When LuH2 (Fm-3m) is measured, the highest zone-centre phonon is 1200 cm⁻¹ (powder, Raman spectroscopy). When cubic LuH2 is calculated with DFT-r2SCAN (remark: without LO-TO splitting), the highest zone-center phonon frequency is 1226 cm⁻¹.